First-principles data

Task: estimate the r2SCAN+rVV10 result for the ordered Mg<sub>0.75</sub>Hg<sub>0.25</sub>Te (3 3 1) surface (space group No. 215).
Answer: surface energy γ 0.5 J m-2

Task: estimate the r²SCAN result for Fe14 Ge1 Mn1 (space group No. 65).
Answer: maximum local magnetic moment 3.08 Bohr magnetons, μ_0M_s 2.41 T, absolute spin polarisation at the Fermi level 48 % and E(lowest non-FM order) − E(FM) 15 meV per magnetic atom

Task: estimate the an optimally tuned hybrid with spin-orbit coupling result for alpha-NaFeO2-type SrHfN<sub>2</sub> (space group No. 166).
Answer: calculated band gap 1.0 eV

Task: estimate the r2SCAN+rVV10 result for Ga6 La1 Pd1 (space group No. 123).
Answer: calculated density 7.36 g cm⁻³, decomposition energy (negative if stable) -18 meV/atom, cohesive energy per atom 3.95 eV atom⁻¹ and total DOS at the Fermi energy 0.29 per eV per atom

Q: What does r²SCAN give for Ag1 Al3 Er2 (space group No. 166)?
A: The calculated density is 7.35 g cm⁻³, the decomposition energy (negative if stable) is 10 meV/atom and the total DOS at the Fermi energy is 0.54 per eV per atom.

Q: What does r²SCAN give for the (105) surface of LaPtSn2 (space group Immm) (remark: on (105), next to La and Sn)?
A: The H<sub>2</sub> dissociated-state energy with the fragments next to each other (r2SCAN meta-GGA) is -0.10 eV.

Task: estimate the r2SCAN+rVV10 result for Ba1 Bi2 Pt1 (space group No. 129).
Answer: ΔE<sub>f</sub> -0.6 eV atom⁻¹

Q: What does r2SCANh give for As4 Be8 Ge7 P12 Si1 (space group No. 1)?
A: The magnetic moment is 0.0 μB/atom.

Q: What does DD-RSH-CAM with spin-orbit coupling give for Cs1 Cu3 S2 (space group No. 164)?
A: The calculated band gap is 4.0 eV.

Q: What does HSE06 give for Al1 Cd1 La3 S7 (space group No. 173)?
A: The calculated band gap is 3.3 eV.

Q: What does HSE06 give for V<sub>Se</sub><sup>×</sup> in Be2 Mg1 Se3 (space group No. 9)?
A: The net moment change per monovacancy (ΔM<sub>vac</sub>) is 0.00 Bohr magnetons.

Task: estimate the r2SCAN+rVV10 result for Ca5 F22 Zr3 (space group No. 18).
Answer: bulk modulus 96 GPa

Task: estimate the a Pourbaix diagram (r2SCAN, with tabulated energies of ions and oxides) result for TaRu3 (space group Pm-3m) (pH: 7).
Answer: Pourbaix decomposition energy at pH 7 and 1.23 V 4.27 eV atom⁻¹, fraction of non-O, non-H atoms dissolved or released as gas at pH 7 and 1.23 V 0.00 % and volume of O-bearing solid corrosion products normalized to the volume of material consumed (pH 7, 1.23 V) 2.3

Task: estimate the r²SCAN result for Ruddlesden-Popper Sr<sub>3</sub>Mo<sub>2</sub>O<sub>7</sub>.
Answer: elongation of the equilibrium crystal shape 1, equilibrium morphology flatness 1.3, surface area fraction of the dominant form on the equilibrium crystal shape 38 %, mean surface energy of the equilibrium morphology 1.101 J m-2, formation energy of a 5 nm nanoparticle -2.576 eV atom⁻¹ and equilibrium morphology sphericity 0.89

Q: What does r²SCAN give for a neutral O vacancy in LaMnO3 (space group Pnma)?
A: The net moment change per monovacancy (ΔM<sub>vac</sub>) is 2 Bohr magnetons.

Task: estimate the r2SCAN+rVV10 result for alpha-CuV<sub>2</sub>O<sub>6</sub> (space group No. 2).
Answer: volume 11 Å^3/atom

Task: estimate the r²SCAN result for Al11 Ti5 (space group No. 99).
Answer: shear modulus of elasticity 91 GPa and modulus of elasticity 216 GPa

Task: estimate the r2SCAN, harmonic result for N3 Ti4 Zn1 (space group No. 194).
Answer: minimum optical phonon frequency at q = 0 (r2SCAN, imaginary given as negative) 54 1/cm, highest q = 0 phonon frequency from the analytic part of the r2SCAN dynamical matrix 594 1/cm, lowest r2SCAN vibrational frequency among modes that double the unit cell (negative for an imaginary mode) 32 1/cm, max. imag. phonon freq. (r2SCAN, listed as negative, 0 if none) 0 1/cm, maximum phonon frequency (r2SCAN) 616 1/cm and avg. phonon freq. (DFT, r2SCAN) 356 1/cm

Task: estimate the r2SCAN+rVV10 result for PbCN2 (space group Pnma).
Answer: hole effective mass in the lightest direction 0.43 mₑ, hole effective mass in the heaviest direction 2.37 mₑ, energy separation between the VBM and the opposite-spin valence band edge 0.00 eV and energy separation between the highest and second-highest valence bands at the VBM k-point 0.53 eV

Task: estimate the r²SCAN result for β-YAl<sub>3</sub>.
Answer: bulk modulus 76 GPa

Task: estimate the r²SCAN result for MgCd (space group Pmma).
Answer: minimum site-exchange energy of two unlike atoms 0.35 eV

Q: What does the study of a defect (r2SCAN, along one configuration coordinate) give for a Cu atom occupying a B lattice site in BaGaBO3F2 (space group P6_3/m, No. 176)?
A: The full width at half-maximum (FWHM) of the defect-related PL band at 300 K is 0.69 eV and the HR factor of the defect is 16.8.

Q: What does the study of a defect (r2SCAN, along one configuration coordinate) give for Sb<sub>Zr</sub> in polar orthorhombic ZrO<sub>2</sub>?
A: The full width at half-maximum (FWHM) of the defect-related PL band at 300 K is 0.63 eV and the HR factor of the defect is 15.1.

Task: estimate the HSE06 result for Al4 La2 O9 (space group No. 55).
Answer: ΔE<sub>f</sub> -3.2 eV atom⁻¹

Task: estimate the r²SCAN result for the (110) surface of beta-MgMoO4 (space group C2/m).
Answer: adsorption energy of H<sub>2</sub>O calculated with this run's functional -0.67 eV

Q: What does r2SCAN+rVV10 give for Bi1 S3 Sb1 (space group No. 62)?
A: The calculated density is 5.67 g cm⁻³, the decomposition energy (negative if stable) is 4 meV/atom and the cohesive energy per atom is 3.27 eV atom⁻¹.

Task: estimate the RPBE result for the (11-22) surface of Pd6S (space group P-31c).
Answer: surface energy γ 0.8 J m-2

Q: What does r²SCAN give for the In1 N2 Y3 (10-12) surface (space group No. 194)?
A: The surface energy γ is 1.2 J m-2.

Q: What does r2SCAN+rVV10, against HSE06's band edges give for Cu<sub>Mg</sub> in ordered Mg<sub>0.25</sub>Cd<sub>0.75</sub>S (space group No. 215)?
A: The donor depth below E<sub>c</sub> is 2.22 eV, the acceptor ionization energy ΔE<sub>A</sub> from the valence band edge is 1.32 eV and the distance of the deepest charge transition level from the closer band edge is 1.32 eV.

Q: What does r²SCAN give for Ca3 Hf2 O7 (space group No. 36)?
A: The shear modulus of elasticity is 79 GPa and the modulus of elasticity is 201 GPa.

Task: estimate the HSE06 result for BiAuO2 (space group P21/m).
Answer: ΔE<sub>f</sub> -0.7 eV atom⁻¹

Task: estimate the the study of a defect (r2SCAN+rVV10, along one configuration coordinate) result for Ti<sub>Ga</sub> in Ag1 Ga1 S1 Te1 (space group No. 9).
Answer: full width at half-maximum (FWHM) of the defect-related PL band at 300 K 0.22 eV and HR factor of the defect 5.2